{"compound": "cadmium oxide", "space_group": "Pm-3n", "method": "TASK", "calculated minimum direct energy gap [eV]": 1.570, "experiment": "CdO (rocksalt, Fm-3m): smallest direct gap = 2.35 eV (direct optical gap)"}
{"compound": "GaAl3BP5", "space_group": "R3m", "system": "(0001) biaxial strain, ε = +1%", "method": "r2SCAN+rVV10", "calculated minimum direct energy gap [eV]": 1.099}
{"compound": "Ca3ZnO4", "space_group": "Cmmm", "method": "AM05", "calculated minimum direct energy gap [eV]": 3.059}
{"compound": "SrCaAg2P2", "space_group": "P-3m1", "method": "HSE06 hybrid DFT", "calculated minimum direct energy gap [eV]": 0.933}
{"compound": "chalcopyrite silver aluminum telluride", "method": "HSE06 hybrid DFT", "calculated minimum direct energy gap [eV]": 2.053, "experiment": "band gap = 2.2 eV (chalcopyrite)"}
{"compound": "chalcopyrite cadmium tin arsenide", "space_group": "I-42d", "system": "ε_[110] = +1%, uniaxial", "method": "HSE06 hybrid DFT", "calculated minimum direct energy gap [eV]": 0.221, "E_strained − E_unstrained [meV/atom]": 0.691, "axial stress under uniaxial loading (tensile positive) [GPa]": 0.739, "experiment": "unstrained CdSnAs2 (chalcopyrite, I-42d): band gap = 0.26 eV (0 K)"}
{"compound": "H3SBr", "space_group": "R3m", "method": "PBEsol+D4", "calculated minimum direct energy gap [eV]": 4.402}
{"compound": "MgCu2SiSe4", "space_group": "I-42m", "method": "HSE06 hybrid DFT", "calculated minimum direct energy gap [eV]": 2.017, "orientationally averaged effective hole mass (harmonic average) [m_e]": 0.439}
{"compound": "NaLi2BrI2", "space_group": "I4/mmm", "method": "HSE06 hybrid DFT", "calculated minimum direct energy gap [eV]": 5.093}
{"compound": "AuPS2", "space_group": "Cm", "system": "ε_[001] = +1.6%, uniaxial", "method": "PBEsol+D3(BJ)", "remark": "doubtful: the k-points may have missed a band edge, or a crossing of bands", "calculated minimum direct energy gap [eV]": 0.520}
{"compound": "SrNiSeO6", "space_group": "P312", "system": "under an applied pressure of 6 GPa", "method": "B3PW91", "calculated minimum direct energy gap [eV]": 3.420}
{"compound": "Zn6SeSTe4", "space_group": "I222", "system": "(010) biaxial strain, ε = -1.6%", "method": "HSE06 hybrid DFT", "calculated minimum direct energy gap [eV]": 1.287, "E_strained − E_unstrained [meV/atom]": 4.299, "avg. in-plane stress (+ = tension) [GPa]": -1.845}
{"compound": "Zn4S2SeTe", "space_group": "Amm2", "method": "PBEsol+D3(BJ)", "calculated minimum direct energy gap [eV]": 0.994}
{"compound": "Mg2Hg2S3Se", "space_group": "R3m", "system": "with the lattice vectors of Mg2Cd2S3Se", "method": "HSE06 hybrid DFT", "calculated minimum direct energy gap [eV]": 1.137}
{"compound": "NaH2N", "space_group": "P-421m", "system": "-1.5% biaxial strain in the (001) plane", "method": "HSE06+D3", "calculated minimum direct energy gap [eV]": 4.096, "E_strained − E_unstrained [meV/atom]": 0.890, "avg. in-plane stress (+ = tension) [GPa]": -0.853}
{"compound": "SrPbS2", "space_group": "P4/mmm", "method": "HSE06 hybrid DFT", "calculated minimum direct energy gap [eV]": 1.282}
{"compound": "beta-gallium(II) sulfide", "space_group": "P63/mmc", "system": "[11-20] axis strained by +3%, remaining dimensions unchanged", "method": "MS-B86bl", "calculated minimum direct energy gap [eV]": 1.812, "experiment": "unstrained GaS (P63/mmc): smallest direct gap = 3.05 eV"}
{"compound": "PbGeSTe", "space_group": "Cm", "method": "BLYP", "calculated minimum direct energy gap [eV]": 0.648}
{"compound": "AlB4N5", "space_group": "I-4m2", "system": "ε_[110] = +2%, uniaxial", "method": "HSE06 hybrid DFT", "calculated minimum direct energy gap [eV]": 4.985}
{"compound": "LaPbO2Br", "space_group": "I4mm", "system": "+2% biaxial strain in the (001) plane", "method": "r2SCANh", "calculated minimum direct energy gap [eV]": 4.128}
{"compound": "TlO3Cl", "space_group": "R3m", "method": "RS-DDH", "calculated minimum direct energy gap [eV]": 6.660}
{"compound": "Ga2Se2Te", "space_group": "I41md", "system": "-3% uniaxial strain along [001], other dimensions held", "method": "HSEsol", "calculated minimum direct energy gap [eV]": 2.702, "E_strained − E_unstrained [meV/atom]": 3.969, "axial stress under uniaxial loading (tensile positive) [GPa]": -1.419}
{"compound": "Ca2MgS3", "space_group": "Cc", "method": "HSEsol", "calculated minimum direct energy gap [eV]": 4.432}
{"compound": "Cs2ZnF4", "space_group": "I4/mmm", "system": "with the lattice vectors of Fr2ZnF4", "method": "HSEsol+SOC", "calculated minimum direct energy gap [eV]": 7.512}
{"compound": "Hf3Ge3N8", "space_group": "R-3m", "system": "+1.5% biaxial strain in the (11-20) plane", "method": "PBE0", "calculated minimum direct energy gap [eV]": 3.302}
{"compound": "CdAl4As4S", "space_group": "R3m", "system": "(10-10) biaxial strain, ε = +0.5%", "method": "r2SCAN0", "calculated minimum direct energy gap [eV]": 3.253}
{"compound": "In3Al2P5", "space_group": "I-4m2", "system": "(001) biaxial strain, ε = -2%", "method": "HISS", "calculated minimum direct energy gap [eV]": 2.407, "experiment": "In3Al2P5 (alloy, P63mc): band gap = 2.23 eV (nanostructure, 300 K, photoluminescence)"}
{"compound": "SrCaF4", "space_group": "Cmmm", "method": "DFT (PBEsol)", "calculated minimum direct energy gap [eV]": 6.551}
{"compound": "2H-tin disulfide", "system": "-4.5% biaxial strain in (0001), no Poisson relaxation", "method": "DD-r2SCANH", "calculated minimum direct energy gap [eV]": 3.019, "experiment": "unstrained SnS2 (CdI2 type, P-3m1): smallest direct gap = 2.88 eV (single crystal, forbidden direct transitions, optical absorption)"}
{"compound": "AgIrS2", "space_group": "R-3m", "method": "LC-ωPBE", "calculated minimum direct energy gap [eV]": 7.124}
{"compound": "In2Ga2Al3P7", "space_group": "R3m", "method": "HSE06 hybrid DFT", "calculated minimum direct energy gap [eV]": 1.943}
{"compound": "Sn4STe3", "space_group": "C2/m", "method": "LC-ωPBE", "calculated minimum direct energy gap [eV]": 3.252}